Calculated properties

Crystal; Space group; System; measured; Functional; Remark; Result
ZnHgMgTe3; P3m1, trigonal; biaxially strained by -4.5% in the (0001) plane, cell otherwise fixed; -; PBE0@PBE; -; theoretical band gap 1.95 eV
Al2PAs; R3m; -; -; DFT-PBE; -; directionally averaged hole effective mass (harmonic mean) 0.277 m_e
Zr2HfSr3O9; Cmmm, orthorhombic; -; -; DFT (LDA); -; electron effective mass 0.48 m_e
ZnCd5S3Se3; P3m1, trigonal; (0001) biaxial strain, ε = +1%; -; PBE+D4; -; "energy difference ΔE with respect to the unstrained lattice 1.364 meV atom⁻¹; mean in-plane stress (negative in compression) 0.809 GPa"
SrTiO3 (strontium titanate); P6_3/mmc, hexagonal; under uniaxial strain of -1% in the [1-100] direction; SrTiO3 (phase not stated): electron mass = 5.1 m_e (7.5e+19 carriers per cm³, 4.2 K, density-of-states, all ellipsoids, n-type hydrogen-reduced, magnetic susceptibility); DFT-PBEsol; -; electron effective mass 0.64 m_e
cubic lanthanum aluminate; -; biaxially strained by +2% in the (001) plane, cell otherwise fixed; -; PET-OMat-S (machine-learned potential); -; "energy difference ΔE with respect to the unstrained lattice 11.64 meV atom⁻¹; mean in-plane stress (negative in compression) 8.023 GPa"
vacancy-ordered double perovskite cesium hexachloroplatinate; Fm-3m, cubic; biaxially strained by +1.5% in the (001) plane, cell otherwise fixed; unstrained Cs2PtCl6 (Fm-3m): optical gap = 2.16 eV (powder); HSE06@PBE; -; theoretical band gap 3.45 eV
GaBiYN3; P3m1, trigonal; -; -; DFT (LDA); -; electron effective mass 0.16 m_e
Hf2Ti3O10; R-3m; at 10 GPa; -; r²SCAN+rVV10; -; volume per atom 9.4 Å^3/atom
NiZnN2Cl2; Amm2; -; -; DFT (LDA); -; theoretical band gap 0.00 eV
BaSrTi2O6 (BST50); Pm, monoclinic; (001) biaxial strain, ε = +1.2%; -; CHGNet 0.3.0 (machine-learned potential); doubtful; "energy difference ΔE with respect to the unstrained lattice 0.547 meV atom⁻¹; mean in-plane stress (negative in compression) 0.898 GPa"
HfTi4CN4; R3m, rhombohedral; -; -; PET-MAD-S 1.6 (machine-learned potential); -; C44 189.8 GPa